Simulation summary

r2SCAN meta-GGA run on orthorhombic Ca₂MnO₃ (Immm) finished: mean atomic volume = 12.7 Å^3/atom
revTPSS run on cubic Mg₃ZnO₄ (Pm3̄m), under biaxial strain of +1% in the (001) plane finished: mean atomic volume = 9.7 Å^3/atom
DFT (PBEsol) run on TiSi2C3 (Pmm2) (remark: doubtful) finished: ⟨ε∞⟩ = 11.06, isotropically averaged refractive index n(λ → ∞) = 3.326
rVV10 run on trigonal Ge₂SSeTe₂ (P3m1) finished: mean atomic volume = 25.7 Å^3/atom
HSE06 hybrid DFT run on rhombohedral Cs₃K₂AgSb₂ (R3̄m), under biaxial strain of -1.5% in the (0001) plane (remark: without LO-TO splitting) finished: maximum zone-center phonon frequency (no LO-TO splitting) = 172 cm⁻¹
r2SCAN meta-GGA run on cubic Ca₆SnO₈ (Fm3̄m) finished: mh* (harmonic average over directions) = 1.162 m0
PET-OMat-S (machine-learned potential) run on PbAg2Se2 (I4/mmm) (remark: without LO-TO splitting) finished: maximum zone-center phonon frequency (no LO-TO splitting) = 154 cm⁻¹
HSE06 hybrid DFT run on BaCu3 (R-3m), on the lattice of BaPt3 finished: calculated energy band gap = 0.00 eV
HSE06 hybrid DFT run on orthorhombic RhPdZnIn (Cmm2) finished: calculated energy band gap = 0.00 eV
HSE06 hybrid DFT run on double perovskite Ba₂ZnWO₆, under biaxial strain of +1.2% in the (110) plane finished: mean atomic volume = 13.6 Å^3/atom; vs expt.: unstrained Ba2ZnWO6 (Fm-3m): volume = 13.37 Å³/atom (diffraction)
DFT (PBEsol) run on monoclinic BaCa₃Zn₄Ge₄ (C2/m) finished: longitudinal wave velocity of the polycrystalline aggregate = 4.487 km s⁻¹, vt (polycrystal) = 2.704 km s⁻¹, elastic Debye temperature θD = 315.5 K
HSE06 hybrid DFT run on tetragonal ZrIr₂Zn (P4/mmm), under biaxial strain of +0.75% in the (110) plane finished: mean atomic volume = 15.6 Å^3/atom